{"compound": "ordered Ga₀.₅Al₀.₅N", "space_group": "Pmc2₁, #26", "system": "V_N× defect (site 2 of 2), pure-element reservoirs, 32-atom supercell", "method": "PW91", "remark": "doubtful: it includes the strain energy of another functional's geometry", "formation enthalpy [eV]": 4.49}
{"compound": "ordered Mg₀.₅Zn₀.₅Se", "space_group": "R3m, #160", "method": "vdW-DF-cx+U", "effective mass of electrons [mₑ]": 0.14}
{"compound": "SnGe2SiO8", "space_group": "P2", "system": "neutral Ge vacancy (site 2 of 2), 24-atom cell, from the pure elements", "method": "r2SCAN", "formation enthalpy [eV]": 11.32}
{"compound": "WVS₄", "space_group": "P-6m2, #187", "system": "As_S defect (next to 3 V), 25% As doping", "method": "PBEsol", "density of states within about 0.4 eV of the Fermi energy [states/eV per atom]": 0.431, "spin polarisation in the vicinity of the Fermi level [%]": 14.41, "total spin moment per cell [μ_B]": 0.368, "max. atomic spin moment m_s [μ_B]": 0.335}
{"compound": "Mg₂Zn₂STe₃ (010) surface", "space_group": "Cm, #8", "system": "10.6 Å slab", "method": "PBEsol", "VBM depth below vacuum [eV]": 5.51}
{"compound": "ScInGaN₃", "space_group": "P3m1, #156", "method": "PBEsol", "θ_D from the mean sound velocity [K]": 589.0}
{"compound": "Fe (001) surface", "space_group": "Fm-3m, #225", "system": "5.1 Å slab", "method": "PBE", "remark": "doubtful: it includes the strain energy of another functional's geometry", "surface energy per unit area [J m-2]": 3.46, "lab value": "Fe (Im-3m): mean surface energy = 2.17 J/m²"}
{"compound": "CsTiBr3", "space_group": "P63/mmc", "method": "PBE", "total magnetic moment per atom [μB/atom]": 0.30}
{"compound": "Ta₂O₅", "space_group": "Pbam, #55", "method": "PBE", "unit cell dimension a [Å]": 5.783, "cell length b [Å]": 12.04, "length of lattice vector c [Å]": 3.613, "crystal density [g/cm³]": 5.832, "average nearest-neighbor distance [Å]": 1.869, "average distance between Ta and its 5 nearest neighbours [Å]": 1.937, "lab value": "Ta2O5 (phase not stated): density = 7.8 g/cm³"}
{"compound": "AlN (10-10) surface", "system": "13.5 Å slab", "method": "PBE+D3(BJ)", "remark": "doubtful: it includes the strain energy of another functional's geometry", "surface energy per unit area [J m-2]": 2.59}
{"compound": "ε-InSe", "space_group": "P-6m2, #187", "system": "sheet, number of layers: 1", "method": "LDA", "remark": "doubtful: it includes the strain energy of another functional's geometry", "formation energy per atom [eV/atom]": -0.43}
{"compound": "4H-SnS₂", "space_group": "P6₃mc, #186", "system": "sheet, 4 monolayers", "method": "HSE06", "calculated minimum direct band gap [eV]": 2.477, "lab value": "bulk SnS2 (P-3m1): smallest direct gap = 2.88 eV (optical measurement)"}